Simulation summary

crystal  symmetry  case  theory  remark  result  measured
Ag2BaSiTe4  I222  temperature: 300  Boltzmann equation in PET-MAD, on a structure that the potential relaxed and DFT didn't  -  mean relative phonon linewidth at 300 K (BTE, machine-learning potential) 18.11 %  -
BaAu₆O₄ (barium gold oxide)  Fm3̄m  -  DFT-r2SCAN  -  volume per atom 31.5 Å³/atom  -
Ge₅P₆  C2/m  -  DFT-HSE06  -  formation energy per atom 0.00 eV per atom  -
CoBe₂Al₄ intermetallic  Cmcm  -  DFT-r2SCAN  -  shear modulus 65 GPa; modulus of elasticity 165 GPa  -
HfRuP  P-62m  -  phonons alone in r2SCAN, at 300 K  -  mean free path of conduction electrons at 300 K with the r2SCAN meta-GGA 1.0 nm  -
TaNb₂Te (tantalum niobium telluride)  P4/nmm  spin-orbit: if heavy  Eliashberg theory (on r2SCAN's linear response, with PBEsol's spin-orbit correction)  -  Tc (isotropic Migdal–Eliashberg) 6.3 K; r2SCAN superconducting critical temperature from the anisotropic Eliashberg equations with any spin–orbit coupling (SOC) correction applied 7.6 K; λep 0.91; ω_log (r2SCAN, with any SOC correction) 11.4 meV; electronic heat capacity coefficient calculated with r2SCAN, after any correction for spin-orbit interaction 16.15 mJ/(mol K²); defect-free London length λL calculated with r2SCAN, including the spin-orbit correction if any 85 nm  -
Zr₃Al₃N (zirconium aluminum nitride)  Fd3̄m  spin-orbit: if heavy  DFT-r2SCAN  -  ρ(300 K) for 8 nm × 8 nm wire (r2SCAN, SOC-corrected where applicable) 102.5 uOhm cm  -
NaZnSb (sodium zinc antimonide)  Pnma  (1 0 0) facet  DFT-r2SCAN  -  surface formation energy 0.35 J/m2  -
AlSi₄C₄N  Pmn2₁  -  r2SCAN+rVV10  -  calculated density 3.24 g/cm^3; decomposition energy (negative if stable) 16 meV atom⁻¹; cohesive energy 6.44 eV per atom  -
Sc3HfN4  Pm-3m  start: PBEsol  G0W0@PBEsol  -  G0W0/PBEsol hot-electron lifetime at 2 eV 7.6 fs; electron inelastic mean free path at 2 eV (G0W0 on top of PBEsol) 6.1 nm; electron inelastic mean free path at 5 eV (G0W0 on top of PBEsol) 1.3 nm  -
(1 3 0) Cu₃Pt₆SiB₃S₁₄ surface  P222₁  -  DFT-PBEsol  -  surface formation energy 0.90 J/m2  -
Ti₄GeV₂O₁₅  C2/c  -  r2SCAN+U  -  volume per atom 10.2 Å³/atom  -
MnTiO4  Pmc21  -  r2SCAN+U  -  net magnetization 0.50 Bohr magnetons per atom  -
(112̄0) MgSi₁₀C₁₀ surface  P3m1  -  DFT-r2SCAN  -  surface formation energy 2.78 J/m2  -
ZrSn2O6  Pmn21  -  Boltzmann equation in r2SCAN  -  off-diagonal fraction κOD/κL at 300 K (BTE, r2SCAN) 4.00 %; ratio of maximum to minimum directional lattice thermal conductivity at 300 K from the Boltzmann transport equation with the r2SCAN functional 1.78; smallest principal value of the lattice thermal conductivity tensor at 300 K calculated with the r²SCAN functional 18.9 W/m-K; mean fractional phonon linewidth at T = 300 K from r²SCAN Boltzmann transport calculations 1.10 %; orientation-averaged phonon thermal conductivity at 300 K from r²SCAN Boltzmann transport calculations 24.84 W/m-K  -
SiN₂S₂O₈F₆  C2/m  -  DFT-HSE06  -  theoretical electronic band gap 3.37 eV  -
β-Si3N4  P63/m  -  DFT-r2SCAN  -  volume per atom 10.4 Å³/atom  volume = 10.40 Å³/atom (295 K, diffraction)
SrPbSe₂ (strontium lead selenide)  R3̄m  -  DFT-HSE06  -  hole density-of-states effective mass (HSE06) 0.33 m₀; m*_DOS,e (HSE06) 0.27 m₀; Nv*K* for holes (HSE06) 0.9; HSE06 hole effective mass along the lightest direction 0.35 m₀; largest principal hole effective mass (HSE06) 0.40 m₀; min[E_VB1(k) − E_VB2(k)] for the top two valence bands near the VBM (HSE06) 0.73 eV  -
OsPt₇BeSi₃ (osmium platinum beryllium silicide)  R3m  -  DFT-r2SCAN  -  calculated density 15.35 g/cm^3; decomposition energy (negative if stable) 70 meV atom⁻¹; cohesive energy 6.11 eV per atom; density of states at the Fermi level 0.37 per eV per atom  -
CoBO3  R-3c  -  r2SCAN, quasi-harmonic to first order  -  direction-averaged linear expansion coefficient αL(300 K) computed with the r2SCAN functional 5.0 ×10⁻⁶ K⁻¹; r²SCAN mean coefficient of linear thermal expansion (CLTE) between 300 and 1000 K 6.9 ×10⁻⁶ K⁻¹; average Grüneisen parameter at 300 K (r2SCAN) 1.14; (∂P/∂T)_V at 300 K (r2SCAN) 3.43 MPa/K  -
Ba3WO6  C2/c  -  r2SCAN+U  -  K0 92 GPa  -
Mg₂InSbN₄  I4̄2m  temperature: 300  Boltzmann equation in r2SCAN  -  avg. lattice thermal conductivity (LTC) at 300 K with the r2SCAN meta-GGA 59.7 W/m-K; 300 K lattice thermal conductivity (LTC) in the lowest-κ direction from r2SCAN Boltzmann transport calculations 46.24 W/m-K; ratio of maximum to minimum directional lattice thermal conductivity at 300 K from the Boltzmann transport equation with the r2SCAN functional 1.44; mean fractional phonon linewidth at T = 300 K from r²SCAN Boltzmann transport calculations 0.40 %; off-diagonal fraction κOD/κL at 300 K (BTE, r2SCAN) 0.23 %  -
Sc₅Ta₂B₁₂ (scandium tantalum boride)  Immm  (1 1 4) facet  DFT-r2SCAN  -  surface formation energy 2.76 J/m2  -
Cs2NiTe2  Pnnm  -  r2SCAN+rVV10  -  volume per atom 37.3 Å³/atom  -
CaGa₂AlON₃  R3m  -  DFT-r2SCAN  -  calculated density 4.66 g/cm^3; cohesive energy 5.02 eV per atom  -
Ag2InAlSe4  I-4  carriers: electrons  full matrix elements in PBEsol, on HSE06's bands  -  full-matrix-element electron mobility 780 cm2/V·s  -
Cu₂ZnTi₂Ta₂O₁₂  P1  -  r2SCAN+U  -  K0 163 GPa  -
Zr₂Nb intermetallic  P3̄m1  (202̄1) facet  DFT-r2SCAN  perhaps lowered by a distortion  surface formation energy 1.68 J/m2  -
CuMoO2  R-3m  temperature: 300  r2SCAN+U  -  four-phonon contribution to the total scattering rate of heat-carrying phonons at 300 K (BTE, r2SCAN+U) 17.8 %; MFP above which phonons contribute half of κL at 300 K from the Boltzmann transport equation with r²SCAN+U 51.2 nm; Δκ_lat/κ_lat on full isotopic enrichment of every element (r2SCAN+U, 300 K) 6.2 %  -
Ti₂MoGeC  Cmcm  -  DFT-PBEsol  -  calculated density 6.90 g/cm^3; decomposition energy (negative if stable) 42 meV atom⁻¹; density of states at the Fermi level 0.47 per eV per atom  -
CoRhSi₄ (cobalt rhodium silicide)  I4₁/amd  spin-orbit: if heavy  DFT-r2SCAN  -  ω_log (r2SCAN, with any SOC correction) 17.6 meV; defect-free London length λL calculated with r2SCAN, including the spin-orbit correction if any 49 nm; ξ_clean (r²SCAN, incl. spin-orbit coupling correction, if any) 225 nm; superconducting gap variation across the Fermi surface (r2SCAN, SOC-corrected where applicable) 47 %; λep⟨(ħω)²⟩ in r²SCAN, including any correction for spin–orbit coupling 412 meV²  -
IrPSe  P2₁3  -  DFT-HSE06  -  net magnetization 0.00 Bohr magnetons per atom  -